DFT (PBEsol) run on Cr1 N1 (P6_3mc) finished: volume = 8 Å^3/atom; vs expt.: Cr1 N1 (Fm-3m): volume = 8.92 Å³/atom (diffraction)
DFT (PBEsol) run on F6 In1 Na1 Ti1 (P312) finished: volume = 17 Å^3/atom
DFT (PBEsol) run on V6WCr (P4/mmm) finished: volume = 13 Å^3/atom
DFT (r2SCAN) run on Mg3HgZnS5 (R3m) finished: volume = 23 Å^3/atom
rVV10 run on C2H8CdN2O4Te2 (P2_1/c), at 8 GPa finished: volume = 11 Å^3/atom
r2SCAN+D3(BJ) run on TiMo3Se5Te3 (Cm) finished: volume = 23 Å^3/atom
DFT (PBEsol) run on Hg2 Mg1 Se1 Te3 Zn1 (Pm) finished: volume = 31 Å^3/atom
DFT (PBEsol) run on Co2 Ni1 Sc4 Zn1 (R-3m), +1.5% [1-100] uniaxial strain finished: volume = 16 Å^3/atom